WC gives HgMg3S3Se (P3m1, no. 156) a formation energy from the elements of -1.12 eV per atom.
r2SCAN predicts that NiAg (R-3m) has a formation energy from the elements of 0.32 eV per atom.
MACE-MPA-0 (machine-learned potential) gives VSiC2 (P3m1, no. 156) a formation energy from the elements of -0.03 eV per atom.
r2SCAN gives cubic perovskite strontium hafnate a formation energy from the elements of -3.72 eV per atom. As measured, SrHfO3 (monoclinic) has a formation enthalpy of -1827 kJ/mol.
WC predicts that PtCuAl4 (Cmmm, no. 65) (remark: doubtful: it includes the strain energy of another functional's geometry) has a formation energy from the elements of -0.34 eV per atom.
PBE gives W2Mg3 (Fmmm) a formation energy from the elements of 0.39 eV per atom.
vdW-DF-C09 predicts that As2SbTe3 (P3m1, no. 156) (remark: doubtful: it includes the strain energy of another functional's geometry) has a formation energy from the elements of -0.04 eV per atom.
r2SCAN gives HfZr3Si4O4 (I4mm, no. 107) a formation energy from the elements of -1.96 eV per atom.
PBEsol predicts that ZrSi2GeO8 (P-1, no. 2) has a formation energy from the elements of -2.62 eV per atom.
PBEsol gives Mg4Se3Te (Cm, no. 8) a formation energy from the elements of -1.10 eV per atom.
PBE+U gives Cs2Ti3MnO9 (C2/m, no. 12) a formation energy from the elements of -2.88 eV per atom.
PBEsol gives Sr2ZrHfO6 (Amm2, no. 38) a formation energy from the elements of -3.42 eV per atom.
PBEsol gives GeSi2C3 (C2/m) a formation energy from the elements of 0.51 eV per atom.
PBEsol predicts that L10 FeNi (P4/mmm, no. 123) has a formation energy from the elements of -0.05 eV per atom.
PBEsol gives rock-salt BaS (Fm-3m) a formation energy from the elements of -2.14 eV per atom. Experimentally, it has a formation enthalpy of -460 kJ/mol, or -2.384 eV/atom (298 K, tabulated standard enthalpy).
PBE predicts that D022 tantalum trialuminide has a formation energy from the elements of -0.31 eV per atom. As measured, TaAl3 (I4/mmm) has a formation enthalpy of -26.1 kcal/mol (298 K).
SCAN gives HfSi5C6 (P3m1) (remark: doubtful: it includes the strain energy of another functional's geometry) a formation energy from the elements of -0.24 eV per atom.
PBEsol predicts that rock-salt lead sulfide has a formation energy from the elements of -0.56 eV per atom. When PbS (Fm-3m) is measured, the formation enthalpy is -23.5 kcal/mol (298 K).
PET-OMAD-S (machine-learned potential) predicts that TlInSeTe (Ima2) has a formation energy from the elements of -0.40 eV per atom.
PBE gives scandium tantalate (Pmn21, no. 31) a formation energy from the elements of -3.18 eV per atom.
PBEsol predicts that TaNbW2 (C2/m) has a formation energy from the elements of -0.06 eV per atom.
LDA predicts that CdMnS2 (C2/m, no. 12) (remark: doubtful: it includes the strain energy of another functional's geometry) has a formation energy from the elements of -0.53 eV per atom.
SCAN gives griceite (lithium fluoride) a formation energy from the elements of -3.15 eV per atom. When LiF (Fm-3m) is measured, the formation enthalpy is -617 kJ/mol (298 K).
PET-OMat-S (machine-learned potential) predicts that CoPd (Pm-3m, no. 221) has a formation energy from the elements of 0.19 eV per atom.